Computed values

rock-salt HfN (space group Fm-3m) / DFT (r2SCAN) / volume: 11.6 Å3/atom [measured: volume 11.53 Å³/atom (diffraction)]
Co3 Li1 O6 (space group #12), under biaxial strain of -2% in the (001) plane / DFT (PBEsol) / a-axis lattice constant: 4.721 Å / b: 8.148 Å / c: 5.153 Å / crystal density: 4.923 g/cm^3 / average distance from each atom to its closest neighbor: 1.874 Å / shortest Li–neighbor distance in the first coordination shell: 2.118 Å
HfZr3O8 (space group Pm) / DFT (LDA) / theoretical band-gap energy: 4.26 eV
Pb2 Pd1 (space group #140), uniaxial strain ε = -1.5% along [001] / DFT (PBE) / volume: 24.1 Å3/atom [measured: unstrained Pb2 Pd1 (I4/mcm): volume 22.95 Å³/atom (diffraction)]
Hf1 S1 Te1 (space group #187), constrained to the ReSTe lattice / PBE+D3(BJ) / theoretical band-gap energy: 0.00 eV
C4 Nb1 Si3 (space group #156) / DFT (PBE) / volume: 11.4 Å3/atom
CuSb2Au (space group Cmmm) / DFT (PBEsol) / density of electronic states g(E) within roughly 0.2 eV on either side of the Fermi level: 0.394 states/eV per atom
TaS2, sheet / WC / density of electronic states g(E) within roughly 0.2 eV on either side of the Fermi level: 0.748 states/eV per atom / average in-plane Young's modulus Y_2D: 107.6 N/m
Ge2SiN4 (space group R3m) / DFT (r2SCAN) / theoretical E_g^dir: 2.354 eV
Mo2 Ti1 (space group #69), under biaxial strain of +1.5% in the (010) plane / DFT (PBE) / theoretical band-gap energy: 0.00 eV
Cd4 Se1 Te3 (space group #156) / PW91 / electron effective mass m*: 0.05 m0
PbSrTi2O6 (space group P-6m2) / DFT (r2SCAN) / crystal density: 5.973 g/cm^3 / average distance from each atom to its closest neighbor: 2.125 Å / a-axis lattice constant: 5.560 Å / c: 5.053 Å / mean distance d_avg of the 6 nearest atoms from the Ti site: 1.962 Å
In1 Sb1 Se1 Te2, 2D sheet / vdW-DF-cx (remark: doubtful) / electron affinity: 5.26 eV
Ba3 N1 P1 (space group #221), constrained to the Sr3NP lattice / DFT (PBEsol) / theoretical band-gap energy: 0.00 eV
Hf1 Mg2 O6 Si1 (space group #146) / DFT (PBE) / electron effective mass m*: 0.55 m0
B2 Cr1 Fe1 (space group #109), uniaxial strain ε = +2% along [110] / DFT (PBE) / density of electronic states g(E) within roughly 0.2 eV on either side of the Fermi level: 0.557 states/eV per atom / spin polarization near the Fermi level: -17.87 % / max. atomic spin moment m_s: 1.584 μB / elastic strain energy: 4.911 meV atom⁻¹ / stress along the uniaxial loading direction (positive for tension): 9.435 GPa
Cd4Hg2S3Se3 (space group P3m1) / DFT (PBEsol) / formation energy: -0.47 eV atom⁻¹
Ir2 Nb1 Ni1 Ti2 (space group #51) / DFT (PBE) / formation energy: -0.61 eV atom⁻¹
pyrite-type ruthenium ditelluride / DFT (PBEsol) / volume: 21.8 Å3/atom [measured: volume 21.75 Å³/atom (diffraction)]
α-Ga4GeO8, under biaxial strain of +2% in the (010) plane / DFT (PBEsol) (remark: doubtful) / hole effective mass (harmonic mean over directions): 3.110 m0
HfV4S5Se5 (space group P3m1) / PBE+D3(BJ) / max. atomic spin moment m_s: 0.983 μB
N7 Nb1 Ti4 Zr2 (space group #166), +1.5% equibiaxial strain in (0001), other strain components zero / WC / density of electronic states g(E) within roughly 0.4 eV on either side of the Fermi level: 0.422 states/eV per atom
Ba1 O6 Sr1 Zr2 (space group #225), constrained to the BaSrTi2O6 lattice / MACE-MPA-0 (machine-learned potential) / longitudinal sound velocity v_l (polycrystalline): 8.597 km s⁻¹ / v_t (polycrystal): 4.507 km s⁻¹ / elastic Debye temperature θ_D: 643.3 K
barium indium tantalate (space group #123) / DFT (PBE) (remark: doubtful) / hole effective mass (harmonic mean over directions): 0.624 m0